Simulation summary

As2Te3 (C2/m)
functional: PET-OMAD-S+D3(BJ) (machine-learned potential)
mean atomic volume: 26 Å3/atom
measured: volume = 28.45 Å³/atom (diffraction)